First-principles data

ZrS2 (Pca21) was studied in PBEsol, where its mh* (harmonic average over directions) equals 0.364 m_e.
LiLaTe2O8 (I-4, tetragonal) was studied in mBJ, where its electron effective mass m* equals 0.79 m_e.
Within PBEsol, SnGeSi4N8 (Pm, monoclinic) (-1.5% uniaxial strain along [001]) is found to have a maximum distance from N to its first-shell neighbors of 1.997 angstrom and a mean lateral strain ε_lat of 0.395 %.
Within PBE, InBP2 (P-4m2) is found to have a theoretical density of 4.309 g/cm^3, an average distance from each atom to its closest neighbor of 2.188 angstrom, a unit-cell parameter a of 3.594 angstrom, a c-axis lattice parameter of 5.597 angstrom and an average distance from the B site to its 4 nearest neighbors of 2.083 angstrom.
hcp Fe (P6_3/mmc, hexagonal) (+3.38% shear strain between [1-100] and [11-20]) was studied in MEAM (force field), where its strain-induced change in total energy equals -1.913 meV atom⁻¹ and its shearing stress equals 1.001 GPa.
Within LDA, defect chalcopyrite ZnAl2Se4 (-3% uniaxial strain along [001]) is found to have an electron effective mass m* of 0.17 m_e.
Within PBEsol, BaSr2S3 (P-3m1, trigonal) is found to have a lowest optical phonon frequency at Γ (imaginary shown as negative) of 75.19 cm⁻¹ and an average electronic part of the relative permittivity of 4.956.
Within PBE, Tl2As2SnS6 (P-3, trigonal) (+1.2% biaxial strain in the (0001) plane) is found to have an average volume per atom of 27.4 A^3/atom. In the lab, unstrained Tl2As2SnS6 (P-3) shows a volume of 25.17 Å³/atom (diffraction).
CsBiMo2O8 (P-3m1) (on the lattice of CsInMo2O8) was studied in r²SCAN, where its calculated E_gap equals 3.64 eV.
Within GW (G0W0@PBE), B3NP2 (Imm2) (+3% biaxial strain in the (100) plane) is found to have a calculated E_gap of 1.37 eV.
Within PBEsol, CoNi3Si8 (Pm-3m, cubic) (+1.6% biaxial strain in the (110) plane, other dimensions held) is found to have an average distance from each atom to its closest neighbor of 2.329 angstrom, a d_min(Co–first shell) of 2.318 angstrom and a maximum distance from Co to its first-shell neighbors of 2.331 angstrom.
TlNbO3 (Pbcm, orthorhombic) was studied in PBEsol, where its theoretical density equals 6.481 g/cm^3, its average distance from each atom to its closest neighbor equals 1.974 angstrom, its unit-cell parameter a equals 6.007 angstrom, its cell parameter along the b axis equals 10.18 angstrom and its average distance from the Nb site to its 4 nearest neighbors equals 1.858 angstrom.
Within PET-MAD-S 1.6 (machine-learned potential), β-Zr2N2S is found to have an average volume per atom of 14.6 A^3/atom. Measurements on it find a volume of 14.47 Å³/atom (diffraction).
Ag2NiSn (Pmm2) was studied in PBE, where its average volume per atom equals 17.3 A^3/atom.
Co4NiAl5 (P4/m) (-3.6% biaxial strain in the (001) plane) was studied in PW91, where its magnetic moment equals 0.00 μB/atom.
Sb2CoNiO6 (P4mm, tetragonal) was studied in PBE, where its calculated E_gap equals 0.00 eV.